Simulation summary

Experimentally, LiZnN (F-43m) has a band gap of 1.91 eV (at an unstated temperature). When Nowotny–Juza lithium zinc nitride is calculated with DFT-HSE06, the calculated direct band gap is 1.90 eV and the calculated band gap including spin-orbit coupling is 1.89 eV.